First-principles data

PBEsol predicts that rhombohedral MoZr4C5 (space group R-3m) (under uniaxial strain of +1.6% in the [0001] direction) has an average volume per atom of 12.2 Å³/atom.
PET-OMat-S (machine-learned potential) predicts that tetragonal Al10Ni3Rh2 (space group P4/mmm) ((001) in-plane biaxial strain of +1.5%) has an average volume per atom of 16.2 Å³/atom.
PBE predicts that tetragonal HfGeN2 (space group P4/mmm) has an elastic stiffness constant C13 of 108.3 GPa, an elastic stiffness constant C33 of 360.8 GPa, an elastic stiffness constant C44 of 55.57 GPa, a Voigt-Reuss-Hill Poisson ratio ν_VRH of 0.307, a polycrystalline longitudinal elastic wave velocity vl of 5.573 km/s and a transverse acoustic velocity vT in polycrystalline form of 2.941 km/s.
PBE gives tetragonal TaVO4 (space group I-4m2) a theoretical VBM–CBM gap of 0.00 eV.
In the lab, LiMgPdSn (F-43m) shows a volume of 16.54 Å³/atom (diffraction). vdW-DF-cx gives LiMgPdSn (space group F-43m) an average volume per atom of 17.1 Å³/atom.
WC gives zinc-blende Sn0.5Ge0.5 a Fermi-level density of states of 0.040 states/eV per atom, a polycrystalline shear modulus in the Voigt-Reuss-Hill approximation of 30.73 GPa, a VRH Young's modulus of 77.26 GPa, an elastic stiffness constant C11 of 82.32 GPa, an elastic stiffness constant C12 of 38.33 GPa and an elastic stiffness constant C44 of 38.45 GPa.
Measurements on unstrained Ti3C2Ge (P63/mmc) find a = 3.07, c = 17.76 Å and a density of 5.55 g/cm³. PBE predicts that Ti3C2Ge MAX phase ((0001) in-plane biaxial strain of +2.4%) has an a-axis length of 3.171 angstrom, a lattice parameter c of 17.68 angstrom, a calculated density of 5.184 g cm⁻³, an average nearest-neighbor distance of 2.245 angstrom, a min. C–1NN distance of 2.116 angstrom and a largest C–ligand distance in the first coordination shell of 2.230 angstrom.
r2SCAN+rVV10 predicts that orthorhombic WTi (space group Cmmm) has a theoretical VBM–CBM gap of 0.00 eV.
PBE gives cubic TiAlSnLaO6 (space group F-43m) (under uniaxial strain of +2% in the [111] direction, other dimensions fixed) a conduction-band effective mass of 1.55 m₀.
As measured, GaP (F-43m) has a volume of 20.24 Å³/atom (diffraction). WC predicts that zinc-blende GaP has an average volume per atom of 20.6 Å³/atom.
r²SCAN gives trigonal GaYN2 (space group P3m1) a conduction-band effective mass of 0.15 m₀.
PBE gives monoclinic HfSi3O8 (space group C2) (under uniaxial strain of +1.6% in the [001] direction, other dimensions fixed) an average nearest-neighbor distance of 1.653 angstrom, a min. Hf–1NN distance of 1.934 angstrom and a largest Hf–ligand distance in the first coordination shell of 1.943 angstrom.